* K1 O3 Ta1 in #221, -3.6% biaxial strain in the (001) plane: HSE06 computed direct gap Eg,dir 3.679 eV [experimental value: unstrained K1 O3 Ta1 (Pm-3m): smallest direct gap = 4.15 eV (295 K, spectroscopic ellipsometry)]
* In4 Mg1 O8 Zn1 in #216, on the lattice of ZnCdIn4O8: BLYP computed direct gap Eg,dir 1.045 eV
* K2 Nb1 O6 Sb1 in #123: PBE0@PBE computed direct gap Eg,dir 3.628 eV
* BaSrTiHfO6 in I-4, +2% biaxial strain in the (110) plane: LDA computed direct gap Eg,dir 2.412 eV
* Al1 Ga1 O6 Sc2 in #187: r2SCAN0 computed direct gap Eg,dir 6.349 eV
* PbAl2TiO6 in P4/mmm: SCAN computed direct gap Eg,dir 1.105 eV
* N1 Y1 in #225, on the lattice of LaN: LDA (VWN)+SOC computed direct gap Eg,dir 0.883 eV
* O2 Te1 Y2 in #139: GW (G0W0 from PBEsol) computed direct gap Eg,dir 3.252 eV
* Ba3 In2 O6 in #139: PBEsol0 computed direct gap Eg,dir 3.464 eV
* Hf1 O3 Sr1 in #74, +1% uniaxial strain along [100], other dimensions held: AM05 computed direct gap Eg,dir 4.004 eV [experimental value: Hf1 O3 Sr1 (Pnma): band gap = 6.1 eV (film, spectroscopic ellipsometry)]
* Mo1 O6 W1 in #4, -1% biaxial strain in the (001) plane: HSE06@PBE computed direct gap Eg,dir 3.205 eV
* orthorhombic perovskite NaTaO3 in #62, at 4 GPa: HSE06@PBE computed direct gap Eg,dir 4.676 eV [experimental value: NaTaO3 (orthorhombic, Pnma) at ambient pressure: band gap = 4.1 eV (direct)]